PBE+U gives cuprite Cu₂O (uniaxial [111] strain of -1.5%) a lowest optical phonon at the zone centre (negative if imaginary) of 56.04 cm⁻¹.
PET-MAD-S 1.6 (machine-learned potential) gives cubic BiLi₃ a formation energy of -0.64 eV/atom. In experiments on BiLi3 (Fm-3m), the formation enthalpy is -55.5 kcal/mol (298 K).
PBEsol predicts that the silver indium selenide AgInSe₂ in R3̄m, no. 166 has a lattice constant a of 3.939 Å, a lattice constant c of 19.36 Å, a density of 7.288 g/cm³, a mean distance to the nearest neighbour of 2.787 Å, a shortest distance from In to its first shell of neighbours of 2.792 Å and a longest distance from In to its first shell of neighbours of 2.792 Å. Measurements on it find a = 3.947, c = 19.884 Å (α-NaFeO2 type, 300 K, high-pressure phase, metastable at 1 bar). Measurements on AgInSe2 (chalcopyrite, I-42d) find a density of 5.8 g/cm³.
r2SCAN predicts that the copper zinc tin selenide Cu₂ZnSnSe₄ in I4̄2m, no. 121 (ε_biax = -1.2% in the (001) plane) has a lattice constant a of 5.623 Å, a lattice constant c of 11.59 Å, a density of 5.684 g/cm³, a mean distance to the nearest neighbour of 2.432 Å, a shortest distance from Zn to its first shell of neighbours of 2.464 Å and a longest distance from Zn to its first shell of neighbours of 2.464 Å. Experimentally, unstrained Cu2ZnSnSe4 (stannite, I-42m) has a density of 5.67 g/cm³ (298 K). Experimentally, unstrained Cu2ZnSnSe4 (I-42m) has a = 5.696, c = 11.385 Å.